Calculated properties

Calculations on HfTi2Cu3 (P-3m1) with AM05 yield a N(E) within ~0.2 eV of E_F of 1.048 states/eV per atom, a DOS spin polarization near E_F of 9.09 % and a maximum atom-resolved spin moment of 0.705 μB.

With HISS, we obtain for YIr2Zn (R3m, no. 160) a N(E) within ~0.2 eV of E_F of 0.349 states/eV per atom and a Fermi-surface average of v_F of 6.448 10⁵ m/s.

Calculations on Y2Cu3Si (R-3m, no. 166) with HSE yield a theoretical E_g of 0.0 eV.

With optB88-vdW, we obtain for BaGaSi (P-6m2, no. 187) (fixed BaCuSi cell) a N(E) within ~0.2 eV of E_F of 0.482 states/eV per atom and a Fermi-surface average of v_F of 4.580 10⁵ m/s.

Calculations on Ba2Sr2Ag (P4/mmm, no. 123) (fixed Ba2Sr2Cu cell) with HSE yield a N(E) within ~0.2 eV of E_F of 0.902 states/eV per atom.

Calculations on CdHgZn2S4 (R3m, no. 160) with SevenNet-0 (machine-learned potential) yield a G_VRH of 19.18 GPa, a VRH Young's modulus of 51.86 GPa, an elastic stiffness constant C11 of 87.89 GPa, an elastic stiffness constant C12 of 44.52 GPa, an elastic stiffness constant C13 of 39.35 GPa and an elastic stiffness constant C33 of 103.7 GPa.

With GGA-PBEsol, we obtain for InAl3P2Sb2 (Cmm2) a formation energy per atom of -0.2 eV per atom.

With GGA-PBEsol, we obtain for KBr2 (C2/m, no. 12) a theoretical minimum vertical band gap of 2.210 eV.

With GGA-PBEsol, we obtain for TiCo2Ga (Fm-3m, no. 225) ((001)-plane biaxial strain: +1.5%) a total magnetic moment per atom of 0.2 μB/atom. In the lab, unstrained TiCo2Ga (L2_1, Fm-3m) shows a saturation moment per atom of 0.2 μB.

Calculations on Ga5PAsSb3 (Imm2, no. 44) (at 1 GPa) with OFR2 yield a volume of 25 A^3/atom.

Calculations on HgZn3SeTe3 (Pmm2, no. 25) (strained +1.12% in shear between [100] and [010]) with r²SCAN yield a theoretical minimum vertical band gap of 0.821 eV.

Calculations on SrIrO6I (P312, no. 149) with DD-RSH-CAM yield a theoretical E_g of 4.0 eV.

Calculations on LiScAlBiO6 (R3, no. 146) (-3% axial strain in the [1-100] direction) with HSE yield a theoretical minimum vertical band gap of 2.817 eV.

Calculations on HfZrRh2P2 (R3m, no. 160) with LAK yield a hole eff. mass (directional harmonic avg.) of 0.315 m_0.

With r2SCANh, we obtain for scheelite SrWO4 (I4_1/a, no. 88) a theoretical E_g of 5.8 eV.

With HSE, we obtain for Nb2BP (P6_3/mmc, no. 194) a N(E) within ~0.2 eV of E_F of 0.230 states/eV per atom, a G_VRH of 154.0 GPa, a VRH Young's modulus of 376.4 GPa, an elastic stiffness constant C11 of 368.0 GPa, an elastic stiffness constant C12 of 129.8 GPa and an elastic stiffness constant C13 of 153.2 GPa.

Calculations on MgZrAuZn (F-43m, no. 216) with MS2 yield a N(E) within ~0.2 eV of E_F of 0.400 states/eV per atom and a Fermi-surface average of v_F of 5.816 10⁵ m/s.

Calculations on Ga2B2As3Sb (Cm, no. 8) with HSE yield a volume of 19 A^3/atom.

With PET-OMAD-S (machine-learned potential), we obtain for La2B3C (Imm2, no. 44) a bulk modulus B_0 of 146 GPa.

Calculations on TiSTe (P-3m1, no. 164) ((0001) in-plane biaxial strain of -4.5%, no out-of-plane cell relaxation) with TM yield a N(E) within ~0.2 eV of E_F of 0.502 states/eV per atom.

Calculations on WTi2SiC4 (P3m1, no. 156) with TM yield a N(E) within ~0.2 eV of E_F of 0.332 states/eV per atom.

With r²SCAN, we obtain for Hf3Rh2Cu (P4/mmm, no. 123) a theoretical E_g of 0.0 eV.

With r²SCAN, we obtain for Pd (R-3m, no. 166) a bulk resistivity at room temperature of 17 μΩ cm. When Pd (Fm-3m) is measured, the resistivity is 10.54 μΩ cm (293 K).

With r2SCAN+SOC, we obtain for MoTaAlC (P63mc) a N(E) within ~0.2 eV of E_F of 0.395 states/eV per atom.

Calculations on Ba2MgP2 (Cmc2_1, no. 36) with PET-MAD-S 1.6 (machine-learned potential) yield a volume of 31 A^3/atom.

Calculations on Mo4IrPt3 (Amm2, no. 38) with PET-OMat-S (machine-learned potential) yield a bulk modulus B_0 of 269 GPa.

Calculations on CaCu3 (R-3m, no. 166) with r²SCAN yield a theoretical E_g of 0.0 eV.

Calculations on Heusler NbRu2Al with LDA yield a volume of 14 A^3/atom. Measurements on NbRu2Al (Fm-3m) find a volume of 14.43 Å³/atom (diffraction).

With HSE, we obtain for Ti3AgN (P6_3/mmc, no. 194) a N(E) within ~0.2 eV of E_F of 0.571 states/eV per atom.

Calculations on MnSc2O (R3m, no. 160) with GGA-PBEsol yield a volume of 14 A^3/atom.

With r²SCAN, we obtain for MgSc2O4 (R3m, no. 160) a volume of 12 A^3/atom.

Calculations on Mg3Ir2RhAl3 (P-62m, no. 189) with SG4 yield a N(E) within ~0.2 eV of E_F of 0.387 states/eV per atom.